Calculated properties

MACE-MPA-0 (machine-learned potential) predicts that Mg2SnSiO6 in R3 has a volume of 10.4 Å³/atom.

Stillinger-Weber (force field) predicts that ordered Hg0.2Zn0.8Te in I-4, no. 82 has a volume of 29.4 Å³/atom.

As measured, Ge (Fd-3m) has a volume of 22.63 Å³/atom (298 K, diffraction). Tersoff (force field) gives 4H-germanium (relaxed from P63/mmc) a volume of 22.6 Å³/atom.

PBE predicts that ordered Ga0.5Al0.5Bi in Cm, no. 8 has a volume of 33.4 Å³/atom.

PBEsol gives ordered GeZr0.5Ti0.5O3 in Pmm2, no. 25 a volume of 13.1 Å³/atom.

PBE predicts that B2 ScAl in Pm-3m has a volume of 19.3 Å³/atom.

Experiment gives FeP (Pnma) a volume of 11.80 Å³/atom (diffraction). PET-OMat-S (machine-learned potential) gives MnP-type FeP in Pnma a volume of 11.3 Å³/atom.

When Sn (I4/mmm) is measured, the volume is 29.51 Å³/atom (diffraction). PBEsol gives bct tin in I4/mmm, no. 139 a volume of 26.2 Å³/atom.

As measured, unstrained InBi (P4/nmm) has a volume of 29.88 Å³/atom (diffraction). MACE-MPA-0 (machine-learned potential) gives InBi in Immm (+1% uniaxial strain along [100]) a volume of 30.7 Å³/atom.

In the lab, AuCd (Pm-3m) shows a volume of 18.30 Å³/atom (diffraction). PET-OMat-S (machine-learned potential) gives CsCl-type AuCd a volume of 19.5 Å³/atom.

PBEsol predicts that scandium tantalate in Pc, no. 7 (-1% isotropic strain within the (010) plane) has a volume of 10.6 Å³/atom.

MACE-MPA-0 (machine-learned potential) predicts that LiRhCuBi in F-43m, no. 216 has a volume of 16.3 Å³/atom.

PET-MAD-S 1.6 (machine-learned potential) gives Ba2TiMoO6 in P4/mmm (-3.6% uniaxial strain along [110]) a volume of 12.7 Å³/atom.

PET-OMat-S (machine-learned potential) predicts that ordered MgSn0.5Si0.5N2 in I-4, no. 82 (+0.75% isotropic strain within the (100) plane) has a volume of 12.6 Å³/atom.

Measurements on ZnSe (F-43m) find a volume of 22.55 Å³/atom (diffraction). PBE+D3 gives zinc-blende ZnSe in F-43m a volume of 22.7 Å³/atom.

rev-vdW-DF2 predicts that CuFeI4 in Cm, no. 8 (-1.5% isotropic strain within the (001) plane) has a volume of 29.5 Å³/atom.

PBE predicts that PbSn3S4 in R-3m, no. 166 (at p = 3 GPa) has a volume of 24.2 Å³/atom.

optB88-vdW gives TaVC2 in P6_3mc, no. 186 (at p = 5 GPa) a volume of 12.1 Å³/atom.

PBEsol predicts that TiCrC2 in R-3m, no. 166 has a volume of 8.9 Å³/atom.

PBE+D3(BJ) predicts that Sn2GeO2 in I-4m2, no. 119 has a volume of 19.7 Å³/atom.

MACE-MPA-0 (machine-learned potential) gives VTiN2 in P-3m1, no. 164 a volume of 9.3 Å³/atom.

PBEsol gives Na2CaOF2 in P4/mmm, no. 123 (+0.5% isotropic strain within the (001) plane) a volume of 16.5 Å³/atom.

PET-MAD-S 1.6 (machine-learned potential) gives BaSrBi in Imm2, no. 44 a volume of 42.0 Å³/atom.

LDA+U predicts that Ca3MnO4 in C2/m, no. 12 (+0.5% isotropic strain within the (010) plane) has a volume of 12.5 Å³/atom.